Simulation summary

## NASICON-type RbTi2P3O12
rVV10 results
formation enthalpy: -2.66 eV per atom

## lawrencite (FeCl2) [R-3m]
revTPSS results
remark: it relaxed far from the starting structure
average volume per atom: 26.4 Å³ per atom
expt.: volume 21.91 Å³/atom (diffraction)

## C15 Cr2Nb [Fd-3m]
BEEF-vdW results
μ_spin(Nb): 0.00 Bohr magnetons
μ_spin(Cr): 0.00 Bohr magnetons

## orthorhombic GeS [Pnma]
HSE06+D3 results
remark: D3 may have made this false
calculated direct band gap: 1.77 eV
expt.: smallest direct gap 1.7 eV (single crystal, 20 K, photoreflectance)

## tiemannite (HgSe)
SCAN results
TO phonon frequency at Γ: 109 cm-1
expt.: zone-centre TO phonon 121 cm⁻¹ (cubic)

## eskolaite (Cr2O3)
optB86b-vdW results
modulus of elasticity in shear (isotropic): 98.8 GPa
effective isotropic Young modulus Y: 257 GPa
isotropic Poisson's ratio: 0.301
C11: 310 GPa
C12: 136 GPa
C13: 181 GPa
expt.: shear modulus 123.2 GPa (α-Al2O3 type (trigonal), single crystal, 293 K, Hill average, ultrasonic pulse), Young's modulus 283 GPa (bulk oxide), Poisson's ratio 0.266 (isotropic average of measured elastic constants), C11 374 GPa (single crystal), C12 148 GPa (eskolaite, 298 K), C13 175 GPa (eskolaite, 298 K)

## Rb4GeP4Se12 [Pca21], geometry from r2SCAN plus rVV10 nonlocal correlation
HSE results
calculated band gap Eg: 2.26 eV
expt.: Rb4GeP4Se12 (orthorhombic): band gap 2.0 eV

## OsO4 [C2/c]
r²SCAN results
lattice parameter a: 9.423 Å
lattice parameter b: 4.479 Å
unit-cell parameter c: 8.571 Å